Calculated properties

With r2SCAN meta-GGA, we obtain for trigonal FePd₃ (space group P3̄m1) a bulk modulus B of 179 GPa. In experiments on FePd3 (atomically ordered cubic (Cu3Au type), Pm-3m), the bulk modulus is 188 GPa (single crystal, high-pressure single-crystal neutron diffraction).
Calculations on rhombohedral TlBiMn₂O₆ (space group R3) with r²SCAN+rVV10 yield a bulk modulus B of 45 GPa.
Calculations on WIr6 (space group P63/m) with r2SCAN meta-GGA yield a bulk modulus B of 374 GPa.
Calculations on MgCd4O5 (space group R-3m) with r²SCAN+rVV10 yield a bulk modulus B of 155 GPa.
With r²SCAN+rVV10, we obtain for tetragonal Mo₃P (space group I4̄2m) a bulk modulus B of 276 GPa.
Calculations on Cs3CaH5 (space group Immm) with r²SCAN+rVV10 yield a bulk modulus B of 15 GPa.
Calculations on LiCa2YSeS3 (space group Pnma) with r2SCAN meta-GGA yield a bulk modulus B of 48 GPa.
Calculations on rhombohedral Dy₂O₃ (space group R3̄m) with GGA-PBEsol yield a bulk modulus B of 151 GPa. Experimentally, Dy2O3 (Ia-3) has a bulk modulus of 144 GPa (powder, sonic resonance).